{"compound": "BeI2", "space_group": "I41/acd", "method": "LDA", "volume per atom [Å3/atom]": 30.6, "experiment": "volume = 33.01 Å³/atom (diffraction)"}
{"compound": "tetragonal Nd10OSe14", "space_group": "I41/acd", "method": "HSEsol", "volume per atom [Å3/atom]": 24.7, "experiment": "volume = 25.10 Å³/atom (293 K, diffraction)"}
{"compound": "hexagonal YbAgGe", "space_group": "P-62m", "method": "optB86b-vdW", "volume per atom [Å3/atom]": 20.4, "experiment": "volume = 19.81 Å³/atom (diffraction)"}
{"compound": "half-Heusler HfPdSn", "space_group": "F-43m", "method": "r2SCAN+rVV10", "volume per atom [Å3/atom]": 20.9, "experiment": "volume = 20.83 Å³/atom (diffraction)"}
{"compound": "orthorhombic Cs2AgF4", "space_group": "Cmce", "method": "vdW-DF2", "volume per atom [Å3/atom]": 22.9, "experiment": "Cs2AgF4 (I4/mmm): volume = 21.27 Å³/atom (diffraction)"}
{"compound": "A15 Mo3Al", "method": "MS2", "volume per atom [Å3/atom]": 15.0}
{"compound": "cubanite (CuFe2S3)", "space_group": "Pnma", "method": "r2SCAN, at 300 K with vibrations", "volume per atom [Å3/atom]": 18.6, "experiment": "volume = 18.59 Å³/atom (diffraction)"}
{"compound": "ZrS3", "space_group": "P21/m", "method": "vdW-DF-cx", "volume per atom [Å3/atom]": 20.4}
{"compound": "Pd2MnSn", "space_group": "Fm-3m", "method": "rev-vdW-DF2", "volume per atom [Å3/atom]": 16.2, "experiment": "volume = 16.25 Å³/atom (diffraction)"}
{"compound": "double perovskite Sr2InNbO6", "space_group": "P21/c", "method": "r2SCAN+D4", "volume per atom [Å3/atom]": 13.3, "experiment": "volume = 13.35 Å³/atom (diffraction)"}
{"compound": "orthorhombic BaV2O6·H2O", "space_group": "P212121", "method": "HSEsol", "volume per atom [Å3/atom]": 13.3}
{"compound": "thortveitite-type Mn2P2O7", "space_group": "C2/m", "method": "r2SCAN+rVV10", "volume per atom [Å3/atom]": 11.3, "experiment": "volume = 11.45 Å³/atom (diffraction)"}